crystal & symmetry & system & experiment & theory & remark & result \\
\hline
Cd$_{2}$AsPTe$_{6}$ & Cm, no. 8 & on the lattice of Cd2SbPTe6 & - & PBE+D3(BJ) & - & computed energy band gap 0.00 eV \\
rock-salt ScS & - & -1.5% biaxial strain in the (110) plane & - & r2SCAN meta-GGA & - & N(E) within ~0.2 eV of E$_{F}$ 0.499 states/eV per atom; average v$_{F}$ 7.520 10⁵ m/s; E(ε) − E(0) 5.200 meV atom⁻¹; average in-plane normal stress (+ tensile, − compressive) -3.099 GPa \\
L12 PtNi$_{3}$ & Pm$\bar{3}$m, no. 221 & - & - & DFT-LDA & - & N(E) within ~0.2 eV of E$_{F}$ 1.711 states/eV per atom; electron spin polarization in an energy window around E$_{F}$ -51.69 %; largest on-site spin moment 0.587 μB \\
SnGeO$_{3}$ & C2/m, no. 12 & - & - & rev-vdW-DF2 & - & harmonic mean of the directional hole effective masses 0.489 m_e \\
Ga2AlAs2Sb & I-4m2 & +1% biaxial strain in the (001) plane & - & PBEsol+D3(BJ) & without LO-TO splitting & top zone-centre optical mode 360 cm^-1 \\
HfZrSnS$_{6}$ & P3m1, no. 156 & - & - & PET-OMAD-S+D3(BJ) (machine-learned potential) & - & lowest zone-center optical phonon frequency (negative if imaginary) 29.29 cm^-1 \\
GaCuSiO₄ & Cc & +3% biaxial strain in the (001) plane & - & r2SCAN meta-GGA & without LO-TO splitting & top zone-centre optical mode 1001 cm^-1 \\
rock-salt CaO & Fm-3m & +3% biaxial strain in the (001) plane & unstrained CaO (Fm-3m): static permittivity 11.8 (283 K, dielectric measurement at 2 MHz) & DFT (PBE) & - & static dielectric constant κ 21.6 \\
Ca$_{2}$TiSnO$_{6}$ & Amm2, no. 38 & - & - & MACE-MPA-0 (machine-learned potential) & - & volume per atom 13.9 A^3/atom \\
Na$_{4}$OsN$_{2}$S & P4/mmm, no. 123 & - & - & MACE-MPA-0 (machine-learned potential) & - & stiffness matrix element C11 148.4 GPa; stiffness matrix element C12 57.92 GPa; stiffness matrix element C13 18.67 GPa; stiffness matrix element C33 56.24 GPa; stiffness matrix element C44 -94.95 GPa \\
AuBiS$_{2}$ & P3m1, no. 156 & - & - & r2SCAN meta-GGA & - & N(E) within ~0.2 eV of E$_{F}$ 0.246 states/eV per atom; average v$_{F}$ 5.024 10⁵ m/s \\
CoNiPAs & Pmm2, no. 25 & - & - & DFT (PBEsol) & - & formation energy per atom -0.42 eV/atom \\
Co2Pd2SiGe & Pm & - & - & DFT (PBE) & - & mean distance between the palladium site and the 13 closest atoms 2.774 Å \\
TaSnMo$_{2}$Se$_{8}$ & P$\bar{6}$m2, no. 187 & - & - & optB88-vdW & - & volume per atom 23.4 A^3/atom \\
SnSi$_{5}$ & I$\bar{4}$m2, no. 119 & - & - & HSE06@PBE & - & computed energy band gap 0.82 eV \\
Te & P3221 & at 4 GPa & Te (P3221) at ambient pressure: volume 33.77 Å³/atom (diffraction) & DFT (PBEsol) & - & volume per atom 29.1 A^3/atom \\
ZrSiC$_{2}$ & R3m, no. 160 & - & - & DFT-LDA & - & m$_{e}$* 0.48 m_e \\
ordered In$_{0.5}$Al$_{0.5}$Te & R$\bar{3}$m, no. 166 & +1.2% uniaxial strain along [11-20] & - & DFT (PBE) & - & computed energy band gap 0.00 eV \\
rhombohedral perovskite BiAlO$_{3}$ & - & -3% biaxial strain in the (0001) plane & - & CHGNet 0.3.0+D3(BJ) (machine-learned potential) & - & volume per atom 10.6 A^3/atom \\
trigonal BaSi$_{2}$ & - & - & volume 25.20 Å³/atom (diffraction) & DFT (PBE) & - & volume per atom 25.5 A^3/atom \\
WReS$_{4}$ & - & isolated sheet & - & DFT-LDA & - & N(E) within ~0.2 eV of E$_{F}$ 0.534 states/eV per atom \\
TaHfC$_{2}$ & P$\bar{6}$m2, no. 187 & - & TaHfC2 (alloy, Fm-3m): Young's modulus 523.8 GPa & PET-OMat-S (machine-learned potential) & - & modulus of rigidity (Hill average) 76.17 GPa; E$_{Hill}$ 204.7 GPa; stiffness matrix element C11 279.9 GPa; stiffness matrix element C12 232.6 GPa; stiffness matrix element C13 102.2 GPa; stiffness matrix element C33 546.4 GPa \\
ordered Zr$_{0.5}$Hf$_{0.5}$O$_{2}$ & P$\bar{4}$m2, no. 115 & - & - & DFT (PBE) & - & m$_{e}$* 0.84 m_e \\
α-SnCN$_{2}$H$_{5}$I$_{3}$ & Amm2, no. 38 & +1.5% uniaxial strain along [010] & - & r2SCAN meta-GGA & - & computed energy band gap 0.90 eV \\
CoNiAl$_{2}$ & P2$_{1}$, no. 4 & at 6 GPa & - & DFT (PBEsol) & - & N(E) within ~0.2 eV of E$_{F}$ 0.745 states/eV per atom \\
LiLaIn6 & P4/mmm & +1% uniaxial strain along [110] & - & RPBE & - & N(E) within ~0.2 eV of E$_{F}$ 0.480 states/eV per atom \\
CsLiCrO$_{4}$ & F$\bar{4}$3m, no. 216 & - & - & SevenNet-l3i5 (machine-learned potential) & - & lowest zone-center optical phonon frequency (negative if imaginary) -78.17 cm^-1 \\
BaAgAs & P6$_{3}$/mmc, no. 194 & +1.5% biaxial strain in the (10-10) plane & unstrained BaAgAs (P63/mmc): c = 8.896 Å (X-ray diffraction) & r2SCAN meta-GGA & - & c-axis length 9.138 Å; theoretical density 6.235 g/cm^3; mean nearest-neighbour distance 2.938 Å; min. Ba–1NN distance 3.493 Å; maximum first-shell Ba–neighbour separation r$_{max}$ 3.536 Å; strain along the (10$\bar{1}$0) plane normal -0.792 % \\
Ga$_{3}$ScAl$_{2}$N$_{6}$ & P31m, no. 157 & - & - & DFT (PBEsol) & - & volume per atom 11.5 A^3/atom \\
MoReS$_{2}$Se$_{2}$ & - & isolated sheet, +0.8% biaxial strain in its plane & - & DFT (PBEsol) & - & N(E) within ~0.2 eV of E$_{F}$ 0.563 states/eV per atom \\
HfSiC$_{2}$ & P3m1, no. 156 & - & - & PET-OMat-S+D3(BJ) (machine-learned potential) & - & formation energy per atom -0.14 eV/atom \\
ZrSnS$_{3}$Se & P3m1, no. 156 & -0.75% biaxial strain in the (0001) plane & - & r2SCAN+rVV10 & - & m$_{e}$* 0.54 m_e \\